MACE-MPA-0 (machine-learned potential) predicts that Na3Bi in Fm-3m has a volume of 28.4 Å³ per atom.
DFT (PBE) gives Cu₃Pt in Pm3̄m (remark: without LO-TO splitting) a top optical phonon of 223 cm⁻¹.
DFT (PBEsol) gives AsCa₂Na₂Sb in P4mm (remark: doubtful: it includes the strain energy of another functional's geometry) an energy of formation of -0.69 eV per atom.
r2SCAN meta-GGA predicts that ZrO2 in P42/nmc has an elastic constant C33 of 310.2 GPa, an elastic constant C44 of 30.88 GPa, a Poisson's ratio (Hill average) of 0.329, a longitudinal speed of sound in a polycrystal of 6.966 km/s, a transverse speed of sound in a polycrystal of 3.517 km/s and an elastic Debye temperature of 523.2 K. In experiments on it, the Poisson's ratio is 0.32 (tetragonal, ceramic). In experiments on ZrO2 (phase not stated), the longitudinal speed of sound is 7020 m/s (ceramic, sample density 5.70 g/cm3) and the transverse speed of sound is 3660 m/s (ceramic, sample density 5.70 g/cm3).
SevenNet-0 (machine-learned potential) gives Ba₂CoMnO₆ in P4/mmm a shear modulus (Hill average) of 52.59 GPa, a Young's modulus (Hill average) of 136.9 GPa, an elastic constant C11 of 150.9 GPa, an elastic constant C12 of 96.71 GPa, an elastic constant C13 of 91.54 GPa and an elastic constant C33 of 172.1 GPa.
HSE06 hybrid DFT gives a two-dimensional crystal of GeSb₂Se₄ (remark: doubtful) an electron affinity of 4.70 eV.
PBEsol0 predicts that C₂O₆Sn in C222 has a calculated band gap of 4.72 eV.
DFT (PBEsol) predicts that 4H-germanium in P6₃/mmc has a bulk modulus of 65 GPa. In experiments on Ge (diamond, Fd-3m), the bulk modulus is 77.2 GPa (298 K).
DFT-LDA predicts that As₂In₄PSb in Pm (uniaxial strain ∥ [010]: -1%) has a longest distance from In to its first shell of neighbours of 2.766 Å and a mean transverse strain of 0.282 %.
DFT (PBEsol) predicts that GePd₄Si₃ in Pmc2₁ (in the unit cell of Ni₄GeSi₃) has a mean distance to the nearest neighbour of 2.326 Å and a mean distance from the Pd site to its 10 nearest neighbours of 2.489 Å.
GFN1-xTB (tight binding) gives 3C-SiC in F-43m (+0.75% biaxial strain in the (110) plane) a volume of 11.4 Å³ per atom. As measured, unstrained SiC (F-43m) has a volume of 10.35 Å³/atom (diffraction).
HSE06 hybrid DFT predicts that ScCuOTe in Pmm2 (+3% biaxial strain in the (001) plane) has a calculated band gap of 0.52 eV.
rev-vdW-DF2 gives WMoSe2Te2 in Cm (+2.4% uniaxial strain along [010], other dimensions held) a mean electron mass of 0.57 electron masses.
DFT (PBEsol) gives Hf₃Zr in Pmm2 (ε_biax = +1.2% in the (010) plane) (remark: without LO-TO splitting) a top optical phonon of 162 cm⁻¹.
MACE-MPA-0 (machine-learned potential) predicts that AuInPd₃Sn in P3m1 has an energy of formation of -0.44 eV per atom.
r²SCAN+rVV10 predicts that NaMnO₂ (sodium manganese(III) oxide) in P1̄ (at 4.5 GPa) has a mean electron mass of 1.29 electron masses.
DFT (PBEsol) predicts that FeLaSi in P4/nmm (uniaxial strain ∥ [110]: -1%) has a lattice constant a of 4.027 Å, a lattice constant c of 7.058 Å, a density of 6.466 g/cm³, a mean distance to the nearest neighbour of 2.526 Å, a shortest distance from La to its first shell of neighbours of 2.988 Å and a longest distance from La to its first shell of neighbours of 3.311 Å. Measurements on unstrained FeLaSi (Cu2Sb type, P4/nmm) find a = 4.052, c = 7.179 Å.
DFT (PBE) predicts that PtPd2IrSi4 in Pm has an energy of formation of -0.63 eV per atom.
DFT (PBE) gives C₄Ge₃Si₇ in Imm2 (ε_biax = -1.5% in the (001) plane) a density of states within about 0.4 eV of the Fermi level of 0.152 states/eV per atom.
DFT (PBE) gives Ge₂SiTa in R3m an energy of formation of 0.61 eV per atom.
DFT (PBE) predicts that GaGeSbTe₄ in I4̄m2 has a density of states within about 0.2 eV of the Fermi level of 0.585 states/eV per atom.
DFT (PBEsol) gives BeP₂SSc₂ in P6̄m2 a calculated band gap of 0.35 eV.
PBE+D3(BJ) predicts that O₄SiSn in I4₁md (uniaxial strain ∥ [001]: -0.5%) has a calculated band gap of 1.98 eV.
r2SCAN meta-GGA predicts that a two-dimensional crystal of Mo₂SeTe₃ (remark: doubtful) has an ionization potential of 5.25 eV.
DFT (PBE) predicts that SrPbO₃ (strontium metaplumbate) in Pm3̄m (remark: doubtful) has a density of states within about 0.2 eV of the Fermi level of 0.082 states/eV per atom.
PBE+D3(BJ) gives BeCl₂ (beryllium dichloride) in P3̄m1 (uniaxial strain ∥ [11̄00]: -0.8%) a volume of 17.3 Å³ per atom. As measured, unstrained BeCl2 (Ibam) has a volume of 22.58 Å³/atom (diffraction).
DFT-LDA predicts that ZrTiO₄ (zirconium titanate) in I4₁/amd (ε_biax = +0.5% in the (100) plane) has a mean electron mass of 1.21 electron masses.
DFT (PBEsol) gives a two-dimensional crystal of SSeTi (remark: doubtful) a density of states within about 0.2 eV of the Fermi level of 0.190 states/eV per atom.
DFT-LDA predicts that Al₄CuPt in I422 (remark: doubtful: it includes the strain energy of another functional's geometry) has an energy of formation of -0.45 eV per atom.
DFT (PBEsol) predicts that CdO₆Sn₂Zn in R3 has a volume of 12.2 Å³ per atom.
r2SCAN meta-GGA gives a two-dimensional crystal of SeSn₂Te₃ (in the unit cell of W₂SeTe₃) a density of states within about 0.2 eV of the Fermi level of 0.596 states/eV per atom.
GFN1-xTB (tight binding) gives beta-trisilicon tetranitride (under uniaxial strain of -1.5% in the [0001] direction, other dimensions fixed) a hole mass (harmonic mean over directions) of 1.721 m_e, an energy relative to the unstrained cell of 3.072 meV/atom and a uniaxial stress, positive in tension of -5.874 GPa.